MACE-MPA-0 (machine-learned potential) gives Re3Rh5 in No. 25 a bulk elastic modulus of 318 GPa. PET-OMat-S+D3(BJ) (machine-learned potential) predicts that a two-dimensional structure of ZrSnSe4 (biaxial in-plane strain ε = +3%) has a lowest optical phonon frequency at Γ (imaginary shown as negative) of 17.98 cm⁻¹. revTPSS gives Pt in Fm-3m a V/N of 15.0 Å³/atom. In experiments on Pt (Fm-3m), the volume is 15.09 Å³/atom (diffraction). GGA-PBEsol gives RbLaCuO3 in Imm2 (at 2 GPa) a largest La–ligand distance in the first coordination shell of 2.710 Å and a relative volume variation of -1.944 %. EAM (force field) predicts that CoPd3 in P63/mmc has a V/N of 14.0 Å³/atom. SevenNet-l3i5 (machine-learned potential) predicts that Cr3InN4 in No. 221 (remark: not the ground state) has an enthalpy of formation of -0.02 eV per atom. GGA-PBE predicts that LaFe12B6 in No. 166 has a largest atomic spin magnetic moment of 2.090 μ_B. Experimentally, it has an ordered moment of 0.43 μB (SrNi12B6 type, for Fe, 1.5 K, amplitude-modulated structure, both Fe sites). rev-vdW-DF2 predicts that TiMoS4 in No. 187 (-1.5% [1-100] uniaxial strain, lateral dimensions fixed) has an energy difference ΔE with respect to the unstrained lattice of 2.591 meV atom⁻¹ and a stress along the uniaxial loading direction (positive for tension) of -2.812 GPa. GW (G0W0 from PBE) predicts that Mo2S3Se in No. 156 ([11-20]–[0001] shear strain: +1.2%) has a computed energy band gap of 1.12 eV. When Mo2S3Se (alloy, P63/mmc) is measured, the optical gap is 1.79 eV (1 layer, photoluminescence). GGA-PBEsol predicts that LiAuCuGa in No. 216 has an enthalpy of formation of -0.30 eV per atom. GGA-PBE predicts that beta-zirconium molybdate (+2% [100] uniaxial strain, lateral dimensions fixed) has an energy difference ΔE with respect to the unstrained lattice of 2.389 meV atom⁻¹ and a stress along the uniaxial loading direction (positive for tension) of 3.206 GPa. r²SCAN predicts that Ba2RuFeO6 in No. 164 has a computed E_g sampled on the k-grid (possibly larger than the full-zone gap, set to 0 when less than 0.1 eV) of 0.99 eV. PBE0@PBE predicts that arsenic(III) iodide in No. 148 (+2% [1-100] uniaxial strain, lateral dimensions fixed) has a computed lowest direct band-gap energy E_dir of 3.538 eV. GGA-PBE gives a sheet of WMo2Re2S10 (+1.2% biaxial strain in its plane) an energy difference ΔE with respect to the unstrained lattice of 3.880 meV atom⁻¹ and a mean in-plane 2D stress (positive = tensile) of 1.726 N/m. MACE-MPA-0 (machine-learned potential) gives Cu2CdHfO4 in No. 12 (+3% isotropic strain within the (001) plane) an energy difference ΔE with respect to the unstrained lattice of 16.71 meV atom⁻¹ and a mean in-plane stress σ_∥ (positive = tensile) of 5.981 GPa. GGA-PBE predicts that Sc3AlN4 in No. 12 (remark: doubtful: the gap is so narrow that the bands may be inverted) has an electron effective mass m* of 0.27 m_0.